With SevenNet-0 (machine-learned potential), we obtain for HfZrSnO6 (P3m1) (remark: without LO-TO splitting) a maximum zone-center phonon frequency (no LO-TO splitting) of 563 cm-1.
Experiment gives SrTiO3 (Pm-3m) a highest zone-centre phonon of 544 cm⁻¹ (cubic perovskite, single crystal, 300 K, infrared ellipsometry). With PET-OMAD-S (machine-learned potential), we obtain for cubic SrTiO3 (Pm-3m, cubic) (remark: without LO-TO splitting) a maximum zone-center phonon frequency (no LO-TO splitting) of 519 cm-1.
With PBEsol0, we obtain for Ge13Si (R3m) (-3% biaxial strain in the (10-10) plane) a theoretical minimum direct band gap of 1.151 eV.
With PET-OMat-S (machine-learned potential), we obtain for ordered AlP0.2As0.8 (R3m, rhombohedral) (+1% (0001) biaxial strain, out-of-plane dimension fixed) a strain energy Es of 2.474 meV atom⁻¹ and an average in-plane normal stress (+ tensile, − compressive) of 1.679 GPa.
With HSE06 hybrid DFT, we obtain for LiAlTi2O6 (Pmm2, orthorhombic) a theoretical minimum direct band gap of 4.824 eV.
With r²SCAN+D3(BJ)+SOC, we obtain for Sr2Pt5Cd5 (Amm2, orthorhombic) (remark: doubtful: it includes the strain energy of another functional's geometry) an E_form of -0.51 eV per atom.
With rev-vdW-DF2, we obtain for Ge2SbAlTe5 (P3m1, trigonal) (ordered, space group P3m1, 10% unlike pairs) an atomic volume of 28.4 Å3/atom.
Calculations on LaNbO4 (P-4m2, tetragonal) (at the lattice parameters of LuNbO4) with PET-OMAD-S (machine-learned potential) yield a lowest optical phonon frequency at Γ (imaginary shown as negative) of -76.88 cm-1.
Calculations on cubic perovskite CsPbBr3 with DFT (PBEsol) yield a theoretical bandgap of 1.44 eV.
With DFT (PBE), we obtain for a nanosheet of BiSb3Te6 (in-plane strain: +2%, biaxial) a CBM effective mass of 0.09 m_e.
With DFT (PBEsol), we obtain for PbHfSi3O9 (P-6c2) a theoretical minimum direct band gap of 3.889 eV.
With PW91, we obtain for WVSi2 (Pmm2) (+1.2% biaxial strain in the (010) plane) an average DOS within approximately ±0.2 eV of the Fermi level of 0.620 states/eV per atom and an average Fermi velocity of 3.423 10⁵ m/s.
With PW91, we obtain for MnPd2Sb (P4/mmm, tetragonal) (spins antiparallel between neighbouring (001) planes) (remark: doubtful: it includes the strain energy of another functional's geometry) an energy relative to the FM-initialized state of -157.4 meV per Mn atom.
With SCAN, we obtain for Sr2HgOsO6 (Fm-3m, cubic) an average DOS within approximately ±0.2 eV of the Fermi level of 0.444 states/eV per atom, a spin polarization near the Fermi level of 100 % and a maximum local spin moment of 1.391 μ_B.
With DFT (PBEsol), we obtain for ScGaN2 (I41/amd) a ΔE relative to R-3m of 19.48 meV atom⁻¹.
With DFT (PBEsol), we obtain for HfSn3O8 (Fmm2, orthorhombic) (under 3 GPa pressure) a lattice constant a of 6.342 Å, a unit-cell edge length b of 14.68 Å, a c-axis length of 14.58 Å, a mass per unit volume of 3.243 g/cm^3 and a mean NN distance of 1.903 Å.
With DFT-LDA, we obtain for Te (C2/m, monoclinic) (remark: doubtful: the k-mesh, or the interpolation on it, may be too coarse) an average DOS within approximately ±0.2 eV of the Fermi level of 0.450 states/eV per atom and an average Fermi velocity of 7.327 10⁵ m/s.
Calculations on Ir2Al9 (P21/c) (-1.2% uniaxial strain along [001]) with DFT (PBE) yield a maximum first-shell bond length around iridium of 2.604 Å and a strain averaged over the two transverse directions of 0.233 %.
With PET-MAD-S 1.6 (machine-learned potential), we obtain for Cs2PbSnCl6 (P4/mmm, tetragonal) an atomic volume of 35.5 Å3/atom.
Calculations on Co3Au3O8 (R32, rhombohedral) with DFT (PBE) yield an average DOS within approximately ±0.4 eV of the Fermi level of 0.757 states/eV per atom, a spin polarization near the Fermi level of -69.39 % and a maximum local spin moment of 1.296 μ_B.
Calculations on BaAl2HfO6 (Imm2) with DFT (PBEsol) yield a hole effective mass (harmonic mean over directions) of 1.095 m_e.
With DFT-LDA, we obtain for Zn4Se3Te (Cm) (remark: without LO-TO splitting) a maximum zone-center phonon frequency (no LO-TO splitting) of 235 cm-1.
With PBE+D3(BJ), we obtain for ordered GeS0.5Se1.5 (P3m1, trigonal) a lowest optical phonon frequency at Γ (imaginary shown as negative) of 27.28 cm-1.
Calculations on ZrMnCu2 (P4mm, tetragonal) (at the lattice parameters of ZrTiCu2) with DFT (PBEsol) yield a mean NN distance of 2.657 Å and an average distance from the Mn site to the atoms in its nearest-neighbour shell of 2.726 Å.
Calculations on ordered Co2Hf0.5Zr0.5Si2 (C2/m, monoclinic) (-3% [100] uniaxial strain, lateral dimensions fixed) with DFT (PBEsol) yield a mean NN distance of 2.319 Å, a shortest Co–neighbor distance in the first coordination shell of 2.191 Å and a maximum first-shell bond length around cobalt of 2.211 Å.
In experiments on unstrained SiC (F-43m), the volume is 10.35 Å³/atom (diffraction). Calculations on 3C-SiC (F-43m, cubic) ((001) biaxial strain, ε = +3%) with DFT (PBEsol) yield an atomic volume of 10.7 Å3/atom.
Calculations on BaCdPF (P4/nmm) (+3% biaxial strain in the (001) plane) with DFT-LDA (remark: doubtful) yield an εs of 19.7.
Calculations on CuGaSTe (R3m, rhombohedral) with DFT (PBEsol) yield an atomic volume of 22.3 Å3/atom.
With rev-vdW-DF2, we obtain for CsScCl4 (P42/nmc, tetragonal) (remark: doubtful) a CBM effective mass of 3.47 m_e.
With MACE-MPA-0 (machine-learned potential), we obtain for MoReS3Se (P3m1, trigonal) (remark: doubtful: it includes the strain energy of another functional's geometry) an E_form of -0.51 eV per atom.
With AM05, we obtain for SrGa2TiO6 (R32, rhombohedral) (remark: doubtful: it includes the strain energy of another functional's geometry) an E_form of -2.27 eV per atom.
Calculations on WMo2Al (Ama2, orthorhombic) (ε_[001] = +2.4%, uniaxial) with EAM (force field) yield a strain energy Es of 7.870 meV atom⁻¹ and a uniaxial tensile stress (negative in compression) of 6.434 GPa.